According to DFT-HSE06, AsGeV in I4mm, No. 107 has an elastic constant C44 of 140.0 GPa, a VRH Poisson's ratio of 0.153, a polycrystalline longitudinal sound velocity of 6.472 km s⁻¹, a speed of sound (shear waves, polycrystal) of 4.143 km s⁻¹ and an elastic-constant Debye temperature TD of 557.9 K.

According to DFT-HSE06, Ca6Se8Zr in Fm-3m, No. 225 (at 2 GPa) has a calculated minimum direct band gap of 2.471 eV.

At the DFT-r2SCAN level, MoNNb in P4/nmm, No. 129 ((001) in-plane biaxial strain of -2%) shows a minimum optical phonon frequency ω_min at the Γ point (imaginary modes negative) of 146.7 cm-1.

At the PET-OMat-S (machine-learned potential) level, Al5Ru in P2/m, No. 10 shows a volume per atom of 15 Å^3/atom.

At the HSE12s level, CaCdCu4O6 in Pmm2, No. 25 shows a volume per atom of 12 Å^3/atom.

In the lab, unstrained CuSbS2 (Pnma) shows a thermal conductivity of 1.5 W/(m K) (300 K). At the DFT-r2SCAN level, chalcostibite CuSbS2 in Pnma (+2.4% biaxial strain in the (100) plane) shows a minimum optical phonon frequency ω_min at the Γ point (imaginary modes negative) of 31.47 cm-1, an orientation-averaged phonon thermal conductivity at 300 K of 2.726 W/m-K and an average lattice thermal conductivity of the isotopically pure crystal at 300 K of 2.735 W/m-K.

At the DFT-PBEsol level, ordered Sn0.2Si0.8C in I-4m2, No. 119 shows a calculated minimum direct band gap of 1.107 eV.

Experimentally, ZnTe (F-43m) has a density of 5.64 g/cm³ (300 K). At the DFT-r2SCAN level, NaCl-type zinc telluride shows a mass density of 6.819 g cm⁻³, an average nearest-neighbor distance ⟨dNN⟩ of 2.864 Å, a length of lattice vector a of 5.728 Å and a mean distance between the tellurium site and the 6 closest atoms of 2.864 Å.